{"compound": "Cu3Au-type InPt₃", "system": "In-site Ta, 1-in-8 replacement", "method": "DFT (PBEsol)", "substitution energy [eV]": -2.36}
{"compound": "In₂Ba₃O₆", "space_group": "I4/mmm", "system": "Ba-site Sr (22-fold site), 1-in-9 replacement", "method": "HSE12s", "theoretical widest gap near the Fermi level [eV]": 2.315, "theoretical gap between filled and empty levels [eV]": 2.315, "measured": "undoped In2Ba3O6 (tetragonal, I4/mmm): band gap 2.8 eV (powder)"}
{"compound": "Nb4CoNi5Al2", "space_group": "Amm2", "method": "r2SCAN+rVV10", "formation energy [eV/atom]": -0.33}
{"compound": "Al₂Ru₃TaTi₄", "space_group": "P4mm", "system": "neutral Ru-on-Al antisite (next to 4 Al, 2 Ru and 8 Ti), 40-atom cell, μ_i = μ_i(pure element)", "method": "DFT (PBEsol)", "formation energy [eV]": -0.86}
{"compound": "RbAuZnS2", "space_group": "C2/m", "system": "Br substituting for S, 1 in 12", "method": "MACE-MPA-0+D3(BJ) (machine-learned potential)", "substitution energy [eV]": 0.24}
{"compound": "In₄La₃Mg₂", "space_group": "C2/m", "system": "neutral vacant La site (site 2 of 2), 36-atom supercell", "method": "WC", "density of states within about 0.4 eV of the Fermi level [states/eV per atom]": 0.709}
{"compound": "Ag₃Sc₃Te₄Se₂", "space_group": "C2/m", "method": "DFT (PBEsol)", "bulk modulus [GPa]": 64}
{"compound": "NiLaGe", "space_group": "P6₃/mmc", "method": "DFT (PBEsol)", "elastic constant C33 [GPa]": 116.1, "elastic constant C44 [GPa]": 32.00, "Poisson's ratio (Hill average)": 0.363, "longitudinal speed of sound in a polycrystal [km/s]": 4.273, "transverse speed of sound in a polycrystal [km/s]": 1.979, "elastic Debye temperature [K]": 242.4}
{"compound": "ordered Cs₁.₅Rb₀.₅CdPb", "space_group": "Pm", "system": "Pb-site In (site 2 of 2), 1-in-8 replacement", "method": "HSE06 hybrid DFT", "theoretical widest gap near the Fermi level [eV]": 0.406, "theoretical gap between filled and empty levels [eV]": 0.406, "net spin moment of the cell [μB]": 1, "largest spin moment on one atom [μB]": 0.134}
{"compound": "Ni₂FeMn₃", "space_group": "P4/mmm", "system": "(110) surface plane, d_slab = 4.0 Å", "method": "PBEsol+DMFT", "largest lasting moment of a d shell in the paramagnet [μB]": 3.771, "largest instantaneous moment of a d shell [μB]": 3.877}
{"compound": "KCs₂HSe₂O₈", "space_group": "C2/m", "method": "vdW-DF-cx", "remark": "doubtful: the cell and its end members may not have kept one structure", "energy of mixing from Cs3HSe2O8 and K3HSe2O8 in the C2/m structure [meV/atom]": 3.885}
{"compound": "NiTiSc", "space_group": "Pnma", "system": "(001) surface plane, d_slab = 7.3 Å", "method": "HSE06 hybrid DFT", "density of states within about 0.2 eV of the Fermi level [states/eV per atom]": 0.530}